Computed values

According to PET-OMAD-S+D3(BJ) (machine-learned potential), rhombohedral Ga2TeSe [R3m, No. 160] has a second-order elastic constant C44 of 16.59 GPa. At the MACE-MPA-0 (machine-learned potential) level, tetragonal HfCrC2 [P4/mmm, No. 123] (remark: not the ground state) shows a second-order elastic constant C44 of 136.8 GPa, a Poisson's ratio νH in the Hill approximation of 0.212, a longitudinal wave velocity of the polycrystalline aggregate of 6.509 km/s, a transverse elastic wave velocity in the polycrystal of 3.936 km/s and a ΘD (elastic) of 588.9 K. At the PBE level, rock-salt HfN [Fm-3m] shows a second-order elastic constant C44 of 116.9 GPa, a Poisson's ratio νH in the Hill approximation of 0.258, a longitudinal wave velocity of the polycrystalline aggregate of 5.951 km/s, a transverse elastic wave velocity in the polycrystal of 3.397 km/s and a ΘD (elastic) of 494.1 K. Experiment gives it a C44 of 150 GPa (rock salt), a Poisson's ratio of 0.28 (sound velocity) and a Debye temperature of 421 K (B1, calorimetric, computed per mole of metal atoms only, low-temperature specific heat). At the EAM (force field) level, tetragonal CoPdPt [I4mm, No. 107] shows a second-order elastic constant C44 of 97.34 GPa.